Simulation summary

| formula | space group | case | method | remark | computed energy band gap [eV] | experimental value |
|---|---|---|---|---|---|---|
| La2W4SiGe3C2 | I4mm | +0.8% uniaxial strain along [110] | hybrid DFT (HSE06) | - | 0.00 | - |
| CdGeIn$_{2}$O$_{6}$ | R$\bar{3}$ | keeping the CdIn$_{2}$SnO$_{6}$ lattice | M06 | - | 2.39 | - |
| KS$_{2}$Sb | C2/c | -0.75% uniaxial deformation along [010] | MVS | - | 2.13 | unstrained KS2Sb (C2/c): band gap 1.67 eV (polycrystal, 300 K, database entry flagged as not calculated) |
| CrF$_{6}$Zn | R$\bar{3}$ | +1.2% uniaxial deformation along [0001] | hybrid DFT (HSE06) | - | 3.16 | - |
| Al5As4Sb | R3m | on the lattice of Ga5As4Sb | GW (G0W0@PBE) | - | 1.25 | - |
| V2Nb2CN3 | Pmm2 | - | optB88-vdW | - | 0.00 | - |
| Cs$_{2}$H$_{6}$InNa | Fm$\bar{3}$m | pressure: 3 GPa | TPSSh | - | 2.46 | - |
| Au2InSn2Sb | P-4m2 | - | DFT (PBEsol) | - | 0.00 | - |
| Y3LuAl4 | Im-3m | - | hybrid DFT (HSE06) | - | 0.00 | - |
| Mg2Zn3SSe4 | R3m | - | PBE0 | - | 3.30 | - |
| CGa$_{2}$O | R$\bar{3}$m | - | DFT (r2SCAN) | - | 0.00 | - |
| TeZn | - | biaxially strained by +2.25% in the (111) plane | DSH | - | 2.14 | unstrained TeZn (cubic, F-43m): band gap 2.2 eV (298 K) |
| CdInNiRh | F$\bar{4}$3m | - | hybrid DFT (HSE06) | - | 0.00 | - |
| monoclinic HfO$_{2}$ | - | sheared by +4.5% between the [100] and [010] axes | hybrid DFT (HSE06) | - | 5.68 | unstrained HfO2 (monoclinic, P21/c): band gap 5.7 eV |
| MgGaScSe2Te2 | #5 | - | r2SCAN+rVV10 | - | 1.15 | - |
| In$_{2}$TiZn | P4/mmm | - | TPSS | - | 0.00 | - |
| Al$_{4}$AsBi$_{3}$ | P$\bar{4}$3m | - | OFR2 | - | 0.23 | - |
| CuTa$_{2}$W$_{2}$ | I4/mmm | - | DFT (r2SCAN) | - | 0.00 | - |
| A15 Mo3Sn | Pm-3n | -3% biaxial strain in the (001) plane | TM | - | 0.00 | - |
| CuMg$_{2}$Sr | R3m | - | v2-sregTM | - | 0.00 | - |
| Au$_{3}$BiSb$_{2}$Sn$_{6}$ | C2/m | +1.5% uniaxial deformation along [001] | r2SCAN+SOC | - | 0.00 | - |
| InN$_{4}$Sc$_{3}$ | I4/mmm | -2% uniaxial deformation along [001] | vdW-DF-C09 | - | 0.60 | - |
| Ba$_{2}$GeHg | Fm$\bar{3}$m | - | MVS | doubtful: the gap is so narrow that the bands may be crossed or inverted | 0.12 | - |
| RhBiS | P213 | - | DFT (PBEsol) | - | 0.37 | - |